[PET-OMAD-S (machine-learned potential)] RuGe (Pm3̄m) (remark: without LO-TO splitting): highest zone-center phonon = 169 cm⁻¹
[r2SCAN] MoTe₂, atomically thin sheet, +0.8% in-plane uniaxial strain perpendicular to the shortest lattice vector (remark: without LO-TO splitting): highest zone-center phonon = 292 cm⁻¹
[EAM (force field)] B2 NiAl, +2% strain along [111], no Poisson relaxation (remark: without LO-TO splitting): highest zone-center phonon = 269 cm⁻¹
[r²SCAN+rVV10] PdFe (Pm3̄m) (remark: not the ground state; without LO-TO splitting): highest zone-center phonon = 184 cm⁻¹
[MACE-MPA-0 (machine-learned potential)] SnAl₄ (I4/mmm) (remark: without LO-TO splitting): highest zone-center phonon = 249 cm⁻¹
[optB88-vdW] LaSc (P4/mmm), +1% (001) biaxial strain (remark: without LO-TO splitting): highest zone-center phonon = 151 cm⁻¹
[GFN1-xTB (tight binding)] ordered Sn₀.₂₅Si₀.₇₅C (Amm2), uniaxial strain ε = -1.6% along [100] (remark: without LO-TO splitting): highest zone-center phonon = 816 cm⁻¹
[PBEsol] W₂MoSi₆ (C222) (remark: without LO-TO splitting): highest zone-center phonon = 421 cm⁻¹
[EAM (force field)] TiAl (P6̄m2) (remark: without LO-TO splitting): highest zone-center phonon = 278 cm⁻¹
[r2SCAN] MgPd (Pm3̄m), lattice parameters set to MgAg values (remark: without LO-TO splitting): highest zone-center phonon = 184 cm⁻¹
[LDA] ZnGeN₂ (P3m1) (remark: without LO-TO splitting): highest zone-center phonon = 788 cm⁻¹; vs experiment: ZnGeN2 (Pna21): highest zone-centre phonon = 785.9 cm⁻¹ (single crystal, polarized micro-Raman)
[SevenNet-0 (machine-learned potential)] NaAgSn (P6₃/mmc) (remark: without LO-TO splitting): highest zone-center phonon = 218 cm⁻¹
[PBEsol] ZrSiO₄ (Cmmm), at p = 6 GPa (remark: without LO-TO splitting): highest zone-center phonon = 861 cm⁻¹; vs experiment: ZrSiO4 (zircon, tetragonal, I41/amd) at ambient pressure: highest zone-centre phonon = 1008 cm⁻¹ (Raman spectroscopy)
[MACE-MPA-0 (machine-learned potential)] InBP₂ (P4̄m2) (remark: without LO-TO splitting): highest zone-center phonon = 460 cm⁻¹
[PET-OMat-S (machine-learned potential)] SrMn₂O₄ (C2/c) (remark: without LO-TO splitting): highest zone-center phonon = 606 cm⁻¹
[MACE-MPA-0 (machine-learned potential)] Pb₂HfTiO₆ (P4/mmm) (remark: without LO-TO splitting): highest zone-center phonon = 718 cm⁻¹